First-principles data

With DFT-PBEsol, we obtain for rhombohedral PbHgSeTe (R3m, no. 160) (remark: doubtful) a mean density of states in a window of roughly ±0.2 eV centred on E_F of 0.241 states/eV per atom. Calculations on trigonal PtNi3Cu2Al4 (P3m1, no. 156) with PET-OMat-S (machine-learned potential) yield a bulk modulus B of 138 GPa. With DFT-PBE, we obtain for trigonal LuF3 (lutetium trifluoride) (P-3m1, no. 164) (remark: doubtful) a theoretical smallest valence-to-conduction band gap at the same k-point of 7.675 eV. With DFT-PBE, we obtain for tetragonal SnO2 (stannic oxide) (I4/m, no. 87) (-0.8% uniaxial deformation along [001]) a strain energy of 0.767 meV per atom and a uniaxial stress (+ tensile, − compressive) of -1.847 GPa. Calculations on rhombohedral Ga2NTe (R-3m, no. 166) with DFT-PBE yield a mean density of states in a window of roughly ±0.2 eV centred on E_F of 0.395 states/eV per atom and a mean Fermi speed of 7.499 10⁵ m/s. With DFT-PBEsol, we obtain for tetragonal CsPb2Cl5 (3 GPa) a relative volume variation of -12.04 %. Calculations on hexagonal AuCuV2Se4 (P-6m2, no. 187) (15 GPa) with PBEsol+SOC yield a mean density of states in a window of roughly ±0.2 eV centred on E_F of 0.405 states/eV per atom. With DFT-PBEsol, we obtain for rock salt indium(III) nitride (Fm-3m, no. 225) a polycrystalline P-wave velocity of 6.122 km s⁻¹, a transverse acoustic velocity v_T in polycrystalline form of 3.510 km s⁻¹ and a Debye temperature from elastic constants of 499.2 K. In the lab, InN (wurtzite, P63mc) shows a Debye temperature of 660 K (calorimetric, calorimetry). With DFT-PBE, we obtain for tetragonal InGaAl2N4 (P-42m, no. 111) (2.5 GPa) (remark: without LO-TO splitting) a highest optical phonon frequency at Γ of 664 cm^-1. With PET-MAD-S 1.6 (machine-learned potential), we obtain for příbramite (CuSbSe2) (Pnma) (+2.4% biaxial strain in the (010) plane) a strain energy of 5.391 meV per atom and an average in-plane normal stress (+ tensile, − compressive) of 1.436 GPa. Calculations on orthorhombic VWO5 (Pmn21, no. 31) (under biaxial strain of +2.4% in the (001) plane, other dimensions fixed) with DFT-r2SCAN yield a ⟨d_NN⟩ of 1.790 Å, a shortest W nearest-neighbour distance of 1.751 Å and a longest W–neighbour distance in the first coordination sphere of 2.256 Å. With LDA (VWN)+U, we obtain for CdCl2-type nickel(II) chloride (R-3m, no. 166) (biaxially strained by -3% in the (0001) plane) a reciprocal of the direction-averaged inverse hole effective mass of 1.079 m_0 and a largest local spin magnetic moment μ_spin of 1.666 Bohr magnetons. Experimentally, unstrained NiCl2 (R-3m) has an ordered moment of 2.11 μB (for Ni).